Mo1 N2 Ti1 (space group P-6); DFT-PBE (remark: doubtful: it includes the strain energy of another functional's geometry); formation energy -1.02 eV atom⁻¹
ordered Hg₀.₃₇₅Zn₀.₆₂₅S (space group Pm), ε_[010] = +3%, uniaxial; DFT-r2SCAN; computed smallest valence-to-conduction band gap at the same k-point 1.238 eV
Pt (space group Fm-3m); LAK; average volume per atom 16.1 Å³ per atom [experimental value: volume = 15.09 Å³/atom (diffraction)]
MnSnNBi (space group P3m1); DFT-PBE (remark: not the ground state); density of states within about 0.2 eV of the Fermi energy 0.539 states/eV per atom; mean Fermi speed 3.604 10⁵ m/s; near-EF spin polarization -1.28 %; largest local magnetic moment (spin contribution) 3.555 Bohr magnetons
Cr1 Cu1 Hf1 Se4 (space group P2/m), ε_[001] = -1%, uniaxial; PET-OMat-S (machine-learned potential); average volume per atom 20.7 Å³ per atom
Li6SbBi (space group R-3m), +1% biaxial strain in the (0001) plane, other dimensions held; DFT-r2SCAN; hole effective mass mh* harmonically averaged over directions 0.252 mₑ; elastic strain energy 0.766 meV per atom; avg. in-plane stress (+ = tension) 0.956 GPa
O2 Si1 (space group I4₁/amd); BKS (force field); ΔE relative to P213 -155.3 meV per atom
Lu1 O6 Sc1 Ti2 (space group P-3m1), at 5 GPa; DFT-PBEsol; average volume per atom 11.4 Å³ per atom
ordered TiMoSe₀.₅Te₃.₅ (space group P3m1), biaxially strained by -0.8% in the (0001) plane; rev-vdW-DF2; computed bandgap 0.00 eV
Cs6OCl4 (space group R-3c); HSE06@PBE; computed smallest valence-to-conduction band gap at the same k-point 3.340 eV
Ag1 F2 H1 (space group R-3m); DFT-PBEsol; effective mass of electrons 0.55 mₑ
Al1 Ga1 In4 P6 (space group Cm); DFT-PBEsol; hole effective mass mh* harmonically averaged over directions 0.175 mₑ; Hill shear modulus 36.52 GPa; E_VRH 93.82 GPa